Calculated properties

## trigonal GaBPSb (P3m1)
PBEsol+D3(BJ) results
mean atomic volume: 19 Å^3/atom

## γ-InSe (R3m)
PBE+D3 results
calculated VBM–CBM gap: 0.3 eV
measured: band gap 1.35 eV (at an unstated temperature, from exciton peaks in transmission)